Simulation summary

We ran HSE06@PBE on rhombohedral PbCdSSe [R3m] and found that its calculated minimum direct energy gap is 1.385 eV.
We ran HSE06@PBE on orthorhombic ordered Sn0.5Si0.5O2 [C2221] and found that its calculated minimum direct energy gap is 4.840 eV.
We ran DFT-PBE on antifluorite Mg2Ge [Fm-3m] (remark: doubtful: the gap is so narrow that the bands may be crossed or inverted) and found that its calculated minimum direct energy gap is 1.093 eV. Experimentally, Mg2Ge (Fm-3m) has a smallest direct gap of 1.64 eV.
When monoclinic Al6P4SbAs [Cm] is calculated with DFT-PBE, the calculated minimum direct energy gap is 1.134 eV.
When the (001) surface of galena (PbS) [Fm-3m] (12.0 Å film) is calculated with DFT-r2SCAN, the calculated minimum direct energy gap is 1.690 eV. When bulk PbS (rocksalt, Fm-3m) is measured, the smallest direct gap is 0.41 eV (300 K).
When the (110) surface of cubic AlSb (8.8 Å film) is calculated with DFT (LDA), the calculated minimum direct energy gap is 1.281 eV. As measured, bulk AlSb (F-43m) has a smallest direct gap of 2.2 eV.
When an isolated sheet of monoclinic ordered GaTe0.25Se0.75 [Cm] (2 layers) is calculated with PBE0@PBE, the calculated minimum direct energy gap is 2.693 eV.
We ran HSE06@PBE on orthorhombic Ag2GeS3 [Cmc21] and found that its calculated minimum direct energy gap is 1.664 eV. Experimentally, it has a smallest direct gap of 2.13 eV (powder, UV-vis diffuse reflectance).
When an isolated sheet of orthorhombic GeS [Pnma] (1 layer) is calculated with HSE06@PBE, the calculated minimum direct energy gap is 2.627 eV. When bulk GeS (Pnma) is measured, the smallest direct gap is 1.6 eV (single crystal, room-temperature absorption).
We ran HSE06+D3(BJ) on a thin film exposing the (110) face of AlAs (about 10 Å thick) and found that its calculated minimum direct energy gap is 1.953 eV.
We ran rev-vdW-DF2 on a sheet of Sb4Se3Te3 [Cm] (2 layers) and found that its calculated minimum direct energy gap is 0.374 eV.
When the (100) surface of monoclinic ordered Sc0.6Al0.4N [C2/m] (8.8 Å film) is calculated with DFT-PBEsol, the calculated minimum direct energy gap is 0.955 eV.
We ran DFT-HSE06 on the (10-10) surface of Al2InGa3Sb6 [P31m] (13.1 Å film) and found that its calculated minimum direct energy gap is 1.548 eV.
We ran HSE06@PBE on the (0001) surface of β-Ge3N4 (7.8 Å film) and found that its calculated minimum direct energy gap is 1.851 eV.
When the (11-20) surface of rhombohedral AuInSeTe [R3m] (9.1 Å film) is calculated with DFT-PBE, the calculated minimum direct energy gap is 0.803 eV.
When the (001) surface of monoclinic LuNbO4 [P21] (5.3 Å film) is calculated with LAK, the calculated minimum direct energy gap is 3.036 eV.
We ran PBE+D3(BJ) on an isolated sheet of monoclinic ScVAs2Br2 [Pm] (2 layers) and found that its calculated minimum direct energy gap is 0.539 eV.
When tetragonal MgPbO2 [P4/nmm] is calculated with HSE06@PBE, the calculated minimum direct energy gap is 2.848 eV.
We ran HSE06@PBE on a sheet of Si3H [P-3m1] (2 layers) and found that its calculated minimum direct energy gap is 2.082 eV.
When a sheet of Sb2STe2 [R3m] (2 layers) is calculated with r2SCAN+rVV10, the calculated minimum direct energy gap is 0.470 eV.
When the (001) surface of strontianite (SrCO3) [Pnma] (12.7 Å film) is calculated with PBE+D3, the calculated minimum direct energy gap is 3.811 eV.
We ran HSE06@PBE on the (110) surface of tetragonal AlTaO4 [I41md] (9.2 Å film) and found that its calculated minimum direct energy gap is 5.002 eV.
When RuS2 [Pnnm] is calculated with DFT-HSE06, the calculated minimum direct energy gap is 2.192 eV. As measured, RuS2 (Pa-3) has a smallest direct gap of 1.85 eV.
When tetragonal KMgAs [P4/nmm] is calculated with HSE06@PBE, the calculated minimum direct energy gap is 1.809 eV.